SiO2 (P6222), +2.4% biaxial strain in the (10-10) plane by rigid-ion Morse (force field) -> atomic volume 14 A^3/atom [measured: unstrained SiO2 (P6222): volume 13.23 Å³/atom (diffraction)]
In$_{5}$Bi$_{3}$ (I4/mcm), +1.5% uniaxial strain along [110] by GGA-PBE -> atomic volume 30 A^3/atom
ZrSiC2 (R3m) by GGA-PBEsol -> atomic volume 13 A^3/atom
Al$_{6}$AsSb$_{5}$ (Cm) by r²SCAN -> atomic volume 28 A^3/atom
RbTlBr4 (P21/c) by GGA-PBEsol -> atomic volume 36 A^3/atom
NiCu$_{2}$Zn (P4/mmm) by SevenNet-l3i5 (machine-learned potential) -> atomic volume 12 A^3/atom [measured: volume 12.01 Å³/atom (diffraction)]
HfSe$_{2}$ (P2$_{1}$/c), +2% biaxial strain in the (100) plane by PET-OMAD-S (machine-learned potential) -> atomic volume 23 A^3/atom
RhCo$_{4}$Ni (P3m1), +2.25% uniaxial strain along [1-100] by GGA-PBEsol -> atomic volume 11 A^3/atom
In2GaAlN4 (Cm) by GGA-PBEsol -> atomic volume 13 A^3/atom
As$_{2}$O$_{3}$ (Pccn) by SevenNet-0+D3(BJ) (machine-learned potential) (remark: doubtful: it relaxed to a cell whose proportions differ from the given one's by over 8%) -> atomic volume 15 A^3/atom [measured: As2O3 (P21/c): volume 15.74 Å³/atom (diffraction)]
PbCdSeTe (R3m), -0.8% uniaxial strain along [0001] by GGA-PBEsol -> atomic volume 28 A^3/atom
Ga3PSb2 (I-4m2) by GGA-PBEsol -> atomic volume 26 A^3/atom
fcc Ru by SCAN -> atomic volume 13 A^3/atom [measured: Ru (P63/mmc): volume 13.55 Å³/atom (diffraction)]
tetragonal WO$_{3}$ (P4/ncc), +3% biaxial strain in the (100) plane by PET-OMAD-S (machine-learned potential) -> atomic volume 14 A^3/atom [measured: unstrained WO3 (P4/ncc): volume 13.74 Å³/atom (diffraction)]
KNbH$_{3}$ (Pm$\bar{3}$m), -2% biaxial strain in the (111) plane by GGA-PBE -> atomic volume 12 A^3/atom
GeSi$_{5}$ (I$\bar{4}$m2), -1.5% biaxial strain in the (001) plane by SevenNet-0 (machine-learned potential) -> atomic volume 21 A^3/atom